Calculated properties

As measured, Sr2MnMoO6 (P21/c) has an ordered moment of 4.17 μB (for Mn, 1.8 K, neutron powder diffraction). At the PBEsol level, Sr₂MnMoO₆ (space group No. 225) shows a highest magnetic moment on any atom of 1.70 μ_B, a magnetization of 0.12 T, a magnitude of the spin polarization at the Fermi level of 56 % and an energy of the lowest non-ferromagnetic order relative to the ferromagnetic state of 90 meV per magnetic atom. In experiments on MnAu4 (I4/m), the net moment is 0.82 μB/atom (at 4 K, by SQUID magnetometry, on a polycrystal). At the PBE level, MnAu₄ (space group No. 62) shows a net magnetic moment μ of 0.8 μB/atom. At the HSE06 level, BaPd2S4 (space group P21/m) shows a calculated bandgap of 1.8 eV. At the r2SCAN level, Cs3Na3Se4Cl2 (space group P-62m) shows a calculated lowest direct bandgap of 1.22 eV. According to r2SCAN+rVV10, Li3La3P4 (space group R-3m) has an enthalpy of formation of -1.4 eV atom⁻¹. At the r2SCAN level, Ba₂PbUO₆ (space group No. 225) shows an enthalpy of formation of -2.8 eV atom⁻¹. According to r2SCAN+rVV10, Tl₂HgTe₄ (space group No. 82) has a V/N of 36 Å³/atom. According to r2SCAN+rVV10, NaY₂I₆ (space group No. 149) has a density of 4.56 g/cm^3 and a cohesive energy per atom of 3.56 eV atom⁻¹. At the r2SCAN level, NaCu₄S₄ (space group No. 13) shows a density of 4.02 g/cm^3, an E_hull (compound itself excluded from the hull) of 50 meV/atom, a cohesive energy per atom of 3.60 eV atom⁻¹ and a D(EF) of 0.87 per eV per atom. At the DD-r2SCANH level, K₂NiS₂ (space group No. 71) shows a calculated bandgap of 3.1 eV. According to r2SCAN+rVV10, BAsO₃ (space group No. 146) has a V/N of 13 Å³/atom. At the G0W0 with spin-orbit coupling level, Cs₂LuAuBr₆ (space group No. 225) shows a calculated bandgap of 3.3 eV.